- YGaN₂ (space group P4/mmm): PET-MAD-S 1.6 (machine-learned potential) V/N 12.5 Å3/atom
- CuCo₅S₈ (space group F-43m), under biaxial strain of +1% in the (111) plane: DFT-PBEsol V/N 14.2 Å3/atom
- stannic oxide (space group I4/m), under uniaxial strain of +0.8% in the [001] direction: vdW-DF-cx V/N 15.8 Å3/atom [experimental value: unstrained SnO2 (P42/mnm): volume 11.92 Å³/atom (diffraction)]
- molybdenum diarsenide (space group I4/mmm): PBE+D3(BJ) V/N 15.7 Å3/atom [experimental value: MoAs2 (C2): volume 16.77 Å³/atom (diffraction)]
- PtHgIn (space group P3m1), ordering with P3m1 symmetry, 67% of pairs unlike: PET-MAD-S 1.6 (machine-learned potential) V/N 22.3 Å3/atom
- ZrGe3Si2N8 (space group Pm): DFT-PBE V/N 12.7 Å3/atom
- ZrVN₂ (space group P-6m2): SevenNet-0 (machine-learned potential) V/N 10.5 Å3/atom
- Ba₂TiTaO₆ (space group P4/mmm): SevenNet-l3i5 (machine-learned potential) V/N 13.7 Å3/atom